Simulation summary

Ga2In2AsSb3 (space group R3m), Si replacing In (SiIn) (site 2 of 2), 1 in 8 by r²SCAN → electronic DOS in a window of about ±0.4 eV centered on the Fermi energy 0.095 states/eV per atom
MoWTaS6 (space group P3m1) by rVV10 → electronic DOS in a window of about ±0.4 eV centered on the Fermi energy 0.249 states/eV per atom
Bi2O2S (bismuth oxysulfide) (space group I4/mmm), P replacing O (PO), 1 in 10 by GGA-PBEsol (remark: doubtful) → cell spin magnetic moment 0.203 μB, maximum spin magnetic moment on a single atom 0.043 μB
CaCdF4 (space group Pmmn) by GGA-PBE → lattice constant a 3.888 Å, unit-cell parameter b 5.506 Å, c-axis lattice parameter 7.795 Å, density 4.548 g/cm^3, mean nearest-neighbour (NN) spacing 2.381 Å, min. internuclear distance 2.379 Å
Cd3SeS2 (space group Imm2), Te replacing S (TeS), 1 in 10 by LDA (remark: doubtful: it includes the strain energy of another functional's geometry) → substitutional energy 0.8 eV
ZnCaO2(11-20) surface (space group R-3m), 8.0 Å film by r²SCAN → E_vac − E_VBM 4.1 eV
Cd8SSeTe6 (space group Pmm2) by MACE-MPA-0+D3(BJ) (machine-learned potential) → atomic volume 33 Å3/atom
Te5Se (space group P1) by GGA-PBE → formation energy 0.0 eV atom⁻¹
Ge3N4 (germanium nitride) (space group P31c) by LDA → electron effective mass 0.28 m_e
rock-salt sodium chloride by PET-OMat-S (machine-learned potential) → atomic volume 23 Å3/atom; vs experiment: volume 21.99 Å³/atom (293 K, diffraction)
diamond cubic silicon(111) surface (space group Fd-3m), 6.3 Å film, hydrogen-capped by r²SCAN → surface energy γ relative to the bulk crystal and gas-phase H2 0.119 J/m²
Al4ScYN6 (space group Cm) by HSE06 → computed bandgap energy 3.8 eV
In4TeSeS2 (space group P3m1), under -1.5% of biaxial strain in the (0001) plane (on the ordered crystal's own axes) by HSE06@PBE → computed largest spacing between adjacent energy levels near the Fermi level 0.729 eV, computed gap between the highest occupied and lowest unoccupied levels 0.729 eV
Fe2YSi2(100) surface (space group I4/mmm), 7.8 Å film by GGA-PBEsol (remark: doubtful) → workfunction 4.4 eV
MoZrN2 (space group P-6m2) by GGA-PBEsol → formation energy -1.1 eV atom⁻¹
ordered SnS1.25Se0.75 (space group R3m), Nb replacing Sn (NbSn) (next to 3 S and 3 Se), 1 in 8 by GGA-PBEsol (remark: doubtful: the moment doesn't fit the electron count, so bands are partly filled on this k-mesh) → cell spin magnetic moment 0.767 μB, maximum spin magnetic moment on a single atom 0.334 μB
Co3Mn (space group P4/mmm) by GGA-PBEsol → lattice constant a 2.778 Å, c-axis lattice parameter 5.700 Å, density 8.751 g/cm^3, mean nearest-neighbour (NN) spacing 2.420 Å, min. internuclear distance 2.414 Å
alpha-CsCl (space group Pm-3m), (110) surface, 11.5 Å film by revPBE → electron affinity χ 0.9 eV
ordered Sb2S1.5Se1.5 (space group P2/m), 2D sheet, 3 layers by PBE+D3(BJ) → cleaving energy 0.3 J/m²
NiCrO4 (nickel chromate) (space group Cmcm) by PBE+U → maximum spin magnetic moment on a single atom 1.667 μB
ordered AlP0.25As0.75(010) surface (space group Cm), 4.0 Å film by PBE0@PBE → electron affinity χ 3.1 eV
Sb2Te3 (antimony telluride) (space group R-3m), 2D sheet, 2 layers by r²SCAN+D4 → E_vac − E_VBM 4.7 eV
CdS (cadmium sulfide) (space group P63/mmc), (11-20) surface plane, 15.3 Å film by vdW-DF-cx → electron affinity χ 5.1 eV; vs experiment: CdS (P63mc): electron affinity 4.5 eV
SnGe2SeTe2(11-20) surface (space group P3m1), 6.3 Å film by GGA-PBE → mean nearest-neighbour (NN) spacing 2.673 Å, slab thickness d between the centres of the outermost atoms 4.204 Å, min. internuclear distance 2.564 Å